Simulation summary

NiNb2O6 (space group Pbcn) by r2SCAN+U => computed smallest direct gap 3.54 eV; vs expt.: band gap 2.2 eV (columbite-type orthorhombic)
AlGa2N3 (space group P3m1, trigonal) by DFT-HSE06 => computed smallest direct gap 3.28 eV; vs expt.: AlGa2N3 (alloy, P63mc): band gap 4.09 eV (film, photoluminescence peak)
MoTiZnO6 (space group Pbcn, orthorhombic) by r2SCANh => computed smallest direct gap 3.64 eV, computed band gap in the presence of spin-orbit coupling 3.64 eV, ρ_calc 5.31 g/cm3, energy relative to the most stable decomposition products 6 meV atom⁻¹
NbTlSe3 (space group Pnma, orthorhombic) by DFT-HSE06 => computed smallest direct gap 0.58 eV
Al2Ga4P4S3 (space group Imm2, orthorhombic) by r2SCANh => computed smallest direct gap 2.69 eV, computed band gap in the presence of spin-orbit coupling 2.69 eV, ρ_calc 3.36 g/cm3, energy relative to the most stable decomposition products 32 meV atom⁻¹
scheelite-type W2SmNaO8 (space group I-4, tetragonal) by DFT-HSE06 (remark: 4f levels left out) => computed smallest direct gap 5.57 eV, computed band gap in the presence of spin-orbit coupling 5.43 eV
InAgSeS (space group I212121, orthorhombic) by DFT-HSE06 => computed smallest direct gap 1.25 eV, computed band gap in the presence of spin-orbit coupling 1.23 eV, ρ_calc 5.24 g/cm3, energy relative to the most stable decomposition products 4 meV atom⁻¹
CsIO3 (space group R3m, rhombohedral) by DFT-HSE06 => computed smallest direct gap 4.11 eV, computed band gap in the presence of spin-orbit coupling 3.89 eV; vs expt.: band gap 4.2 eV (powder)